cubic AsIn (#216), pressure: 1.5 GPa
functional: PBEsol
bulk modulus K: 63 GPa
expt.: AsIn (F-43m) at ambient pressure: bulk modulus 61 GPa

ordered YSe0.75S0.25 (#221)
functional: PBEsol
bulk modulus K: 92 GPa

ferroelectric LiNbO3 (R3c)
functional: PET-OMAD-S (machine-learned potential)
bulk modulus K: 110 GPa
expt.: bulk modulus 112 GPa

beta-AlLi
functional: PET-OMAD-S (machine-learned potential)
bulk modulus K: 47 GPa

ordered Ga0.75Al0.25P (#160)
functional: PET-OMAD-S (machine-learned potential)
bulk modulus K: 80 GPa

Mg2SiGeO6 (R3)
functional: rigid-ion Morse (force field)
bulk modulus K: 194 GPa

Be5Pd (F-43m)
functional: PET-OMAD-S (machine-learned potential)
bulk modulus K: 146 GPa

AlAsGa2P2 (#8)
functional: PBEsol
bulk modulus K: 80 GPa

CdAl2O4 (Fd-3m), on the lattice of ZnAl2O4
functional: PET-OMat-S (machine-learned potential)
bulk modulus K: 272 GPa

BGa2P3 (#156)
functional: PBEsol
bulk modulus K: 100 GPa

ordered CdTe0.5Se0.5 (#8)
functional: PBEsol
bulk modulus K: 46 GPa

w-BN (P63mc)
functional: rev-vdW-DF2
bulk modulus K: 375 GPa
expt.: bulk modulus 400 GPa (wurtzite, 300 K)

GaBP2 (P-4m2)
functional: PBEsol
bulk modulus K: 117 GPa

BeCl2 (#152)
functional: PBEsol
bulk modulus K: 22 GPa

SrLa3 (Pm-3m)
functional: PET-OMAD-S (machine-learned potential)
bulk modulus K: 21 GPa

Ta (Im-3m)
functional: PBEsol
bulk modulus K: 211 GPa
expt.: bulk modulus 196.3 GPa

CaPd2P2 (I4/mmm)
functional: PET-OMAD-S (machine-learned potential)
bulk modulus K: 120 GPa

half-Heusler HfNiSi
functional: SCAN
bulk modulus K: 171 GPa

2H-CuO2Sc
functional: PET-OMAD-S (machine-learned potential)
bulk modulus K: 143 GPa

GaHSnSr (#156)
functional: PET-OMAD-S (machine-learned potential)
bulk modulus K: 42 GPa

Ga3Ni2 (#164)
functional: PBEsol
bulk modulus K: 144 GPa

cubic Li2S, biaxially strained by +3% in the (110) plane
functional: PBEsol
bulk modulus K: 35 GPa
expt.: unstrained Li2S (Fm-3m): bulk modulus 41 GPa

C2HfSi (#115), biaxially strained by -0.75% in the (001) plane
functional: PBEsol
bulk modulus K: 182 GPa

Heusler Ni2SnTi, pressure: 4 GPa
functional: PBEsol
bulk modulus K: 193 GPa